r2SCAN+D3(BJ)-ATM run on barium bismuth niobium oxide Ba2BiNbO6 (space group C2/m) finished: calculated band gap = 2.35 eV [experiment: Ba2BiNbO6 (double perovskite, R-3): band gap = 2.8 eV (film, 300 K, UV-vis-NIR absorption)]
hybrid DFT (HSE06) run on titanium niobium molybdenum oxide TiNbMo2O6 (space group R3) (remark: doubtful) finished: calculated band gap = 0.45 eV
RS-DDH run on AlSbO4 (space group P2/c) finished: calculated band gap = 5.03 eV
DFT (LDA) run on ordered In0.25Ga0.25Al0.5Sb (space group Amm2) (remark: doubtful: the gap is so narrow that the bands may be crossed or inverted) finished: calculated band gap = 0.10 eV
r2SCAN+rVV10 run on PoCl (space group C2/m), +2.25% biaxial strain in the (001) plane finished: calculated band gap = 0.53 eV
hybrid DFT (HSE06) run on Ga4BAs5 (space group I-4m2), +2% uniaxial strain along [100] finished: calculated band gap = 1.04 eV
hybrid DFT (HSE06) run on barium vanadium nitride BaVN3 (space group Cmcm), at 16 GPa (remark: doubtful) finished: calculated band gap = 0.32 eV
hybrid DFT (HSE06) run on Ba2La2Ag2SeS5 (space group Cm) finished: calculated band gap = 2.15 eV
HSE12s run on ZrHfRu intermetallic (space group I4mm) finished: calculated band gap = 0.00 eV
hybrid DFT (HSE06) run on YZr3Al8 intermetallic (space group P3m1) finished: calculated band gap = 0.00 eV
DD-r2SCANH run on Ga5AlP2As4 (space group R3) finished: calculated band gap = 1.79 eV
DFT-PBEsol run on copper mercury aluminum selenide CuHg2AlSe4 (space group I-4), on the lattice of CuHg2AlS4 finished: calculated band gap = 0.23 eV
WC run on MgAg2SnTe4 (space group I-42m) finished: calculated band gap = 0.00 eV
DFT-PBEsol run on NbRuCo2 intermetallic (space group P4/mmm), +3% shear strain between [001] and [110] finished: calculated band gap = 0.00 eV
DFT (LDA) run on Co4P4SeS3 (space group R3) finished: calculated band gap = 1.04 eV
r2SCAN+rVV10 run on nickel tungsten boride NiW3B4 (space group Cm) finished: calculated band gap = 0.00 eV